At the GFN1-xTB (tight binding) level, Al1 Ga1 In5 N7 in R3m ((0001)-plane biaxial strain: -1.2%) shows a cell volume per atom of 15.7 Å³/atom. According to GGA-PBE, Pb3ZrTi2O9 in Pm (remark: doubtful) has a directionally averaged hole effective mass (harmonic mean) of 0.598 m0. At the vdW-DF-cx level, C3 Ta2 V1 in P-6 shows a stiffness matrix element C33 of 591.4 GPa and a stiffness matrix element C44 of 130.4 GPa. At the PBE+D3(BJ) level, Cl2 I1 Li1 in R-3m (at 3 gigapascals) shows a relative volume change of -17.12 %. At the CHGNet 0.3.0 (machine-learned potential) level, Bi1 In1 Mn2 O6 in R3 shows a bulk modulus B of 96 GPa. At the PBE0@PBE level, ordered Ga0.75Al0.25N in P3m1 (uniaxially strained by +1.6% along [0001]) shows a calculated minimum direct energy gap of 4.155 eV. Experiment gives Ga0.75Al0.25N (alloy, P63mc) a band gap of 3.95 eV (film, 106 nm, 300 K, spectroscopic ellipsometry). At the WC level, Al2 C1 N1 Ti4 in P-3m1 (uniaxially strained by -1.5% along [1-100]) shows a density of states within about 0.2 eV of the Fermi energy of 0.446 states/eV per atom. At the GGA-PBEsol level, TlAlF4 in I4/mcm (+1.5% biaxial strain in the (110) plane) shows a calculated band-gap energy of 4.02 eV. At the GGA-PBE level, Cr1 N3 Nb1 Ti1 in Imm2 shows a cell volume per atom of 9.8 Å³/atom. At the DFT-LDA level, Ni1 Pd5 Si3 in Amm2 shows a density of states within about 0.2 eV of the Fermi energy of 0.223 states/eV per atom. At the PET-OMAD-S (machine-learned potential) level, cubic SrZrO3 shows a v_L (polycrystal) of 7.177 km/s, a polycrystalline transverse sound velocity of 4.077 km/s and a Debye temperature from elastic constants of 559.0 K. At the SevenNet-l3i5 (machine-learned potential) level, Ge1 O6 Si1 Sn1 in P2 shows a cell volume per atom of 17.6 Å³/atom.